Computed values

According to DFT (PBEsol), tetragonal Ti4NbGa3 (I4/mmm) has a K0 of 136 GPa.

At the MACE-MPA-0 (machine-learned potential) level, trigonal BaRuPtO6 (P312) shows a K0 of 85 GPa.

According to DFT (r2SCAN), orthorhombic La4Ag3AuSi4 (Imm2) has a K0 of 84 GPa.

At the DFT (r2SCAN) level, cubic Sr3InO (Pm-3m) shows a K0 of 43 GPa.

According to Stillinger-Weber (force field), monoclinic Cd2HgSSeTe (C2) has a K0 of 50 GPa.

At the hybrid DFT (HSE06) level, orthorhombic MoB (Pnma) shows a K0 of 338 GPa. Experimentally, MoB (I41/amd) has a bulk modulus of 311 GPa (powder, angle-dispersive X-ray diffraction in a diamond anvil cell).

At the hybrid DFT (HSE06) level, tetragonal VZn2Ga (P4/mmm) shows a K0 of 128 GPa.

At the DFT (PBEsol) level, hexagonal Ag6SnSb (P-6m2) shows a K0 of 100 GPa.

According to PET-OMAD-S (machine-learned potential), triclinic Ru2OsP12 (P1) has a K0 of 154 GPa.

At the MACE-MPA-0 (machine-learned potential) level, rhombohedral ordered Zn0.25Cd0.75Se2 (R-3) shows a K0 of 51 GPa.

According to DFT (r2SCAN), tetragonal Sc5IrIn4 (P4/mmm) has a K0 of 82 GPa.

At the DFT (PBEsol) level, tetragonal La2Pd4P3 (I-4m2) shows a K0 of 138 GPa.